First-principles data

DFT (PBEsol) predicts that the (110) face of cubic Cs₂LiFeCl₆ (Fm3̄m) (7.1 Å film) (remark: not the ground state) has a net moment of 0.50 μB/atom.
DFT-LDA gives a neutral Zn-on-Zr antisite in ZrRh3Zn2 (P-3m1) (36-atom cell) a density of states within about 0.4 eV of the Fermi level of 0.409 states/eV per atom.
DFT (PBEsol) predicts that the (101̄0) face of trigonal SrMgAu₂Ga₂ (P3̄m1) (15.4 Å film) has a density of states within about 0.2 eV of the Fermi level of 0.467 states/eV per atom.
HSE06 hybrid DFT gives the neutral point defect V_W (next to 6 Se) in orthorhombic NbW₃S₂Se₆ (Imm2) (24-atom cell) a density of states within about 0.4 eV of the Fermi level of 0.304 states/eV per atom.
r2SCAN meta-GGA gives the neutral point defect Hf_Mg in cubic MgHfNi₄ (F4̄3m) (24-atom cell, from the pure elements) a defect formation energy of -0.42 eV.
optPBE-vdW predicts that Ta₄AlC₃ MAX phase has a density of states within about 0.4 eV of the Fermi level of 0.313 states/eV per atom.
DFT (PBEsol) gives the (010) face of orthorhombic Y₄ZnGa₃ (Imm2) (8.6 Å film) a density of states within about 0.2 eV of the Fermi level of 1.091 states/eV per atom.
TM predicts that MgAgCuIn (F-43m) has a density of states within about 0.4 eV of the Fermi level of 0.234 states/eV per atom.
DFT-LDA gives the (100) surface of Ga5PSb4 (Imm2) (6.3 Å film) an ionization energy of 5.02 eV.
r2SCAN meta-GGA predicts that trigonal Hf₂NbMn₈Al (P3m1) (remark: doubtful) has a density of states within about 0.4 eV of the Fermi level of 0.852 states/eV per atom.
SCAN+rVV10 predicts that the (100) face of tetragonal AgCuZn₂ (I4̄m2) (9.3 Å film) has a work function of 4.42 eV.
DFT (PBEsol) predicts that the neutral point defect V_Ag (next to 3 Ag and 9 Pt) in trigonal Pt₂Ag (P3) (36-atom cell) has a density of states within about 0.4 eV of the Fermi level of 0.899 states/eV per atom.
rev-vdW-DF2 predicts that tetragonal WAl (P4/nmm) has a density of states within about 0.2 eV of the Fermi level of 0.457 states/eV per atom and a mean Fermi velocity of 4.430 10⁵ m/s.
DFT (PBEsol) gives a (100) slab of Sr₂Pd₂Ga (about 10 Å thick (on the ordered crystal's own axes), with Eu for the outermost Sr) a mean distance to the nearest neighbour of 2.710 Å, a height between the outermost atoms of 7.965 Å and a distance from a replaced site to the nearest atom of the rest of the film of 3.026 Å.
HSE06 hybrid DFT gives the neutral point defect Si_Ge (site 1 of 2) in tetragonal ordered Ge₀.₃₇₅Si₀.₆₂₅ (P4̄m2) (32-atom cell) a calculated widest gap near the Fermi level of 1.089 eV and a calculated gap between filled and empty levels of 1.089 eV.
Measurements on LaLuO3 (Pnma) find an optical gap of 5.6 eV (at an unstated temperature, on a single crystal). HSE06@PBE predicts that the (11-20) surface of LaLuO3 (P3m1) (5.6 Å film) has a calculated band gap of 4.04 eV.
DFT (PBEsol) gives Ce substituting for La in Mg2LaNbN4 (Pmn21) (1 in 4) a substitution energy of 0.49 eV.
r2SCAN-L predicts that TiMoSi (P-62m) has a density of states within about 0.2 eV of the Fermi level of 0.916 states/eV per atom.
DFT (PBEsol) gives monoclinic RhCo (C2/m) a shortest distance between two atoms of 2.493 Å.
PET-MAD-S 1.6 (machine-learned potential) gives the (100) face of tetragonal BaAgSb (I4₁md) (7.1 Å film) a surface energy of 0.86 J/m2.
MS-PBEl gives the point defect Zr_Pb in rock-salt lead selenide (1 in 16) (remark: doubtful: the moment doesn't fit the electron count, so bands are partly filled on this k-mesh) a net spin moment of the cell of 0.997 μB and a largest spin moment on one atom of 0.133 μB.
r2SCAN+D3(BJ) predicts that triclinic scandium thiophosphate (ScPS₄) (P1̄) has an energy of formation of -1.17 eV/atom.
HSE06 hybrid DFT predicts that a neutral Ba-on-Na antisite (8-fold site) in Na16Ba6N (Im-3m) (46-atom cell, from the pure elements) (remark: doubtful: it includes the strain energy of another functional's geometry) has a defect formation energy of 0.33 eV.
HSE06 hybrid DFT predicts that the (101̄0) face of hexagonal YSc₂Al₆ (P6/mmm) (20.1 Å film) has a density of states within about 0.2 eV of the Fermi level of 0.359 states/eV per atom.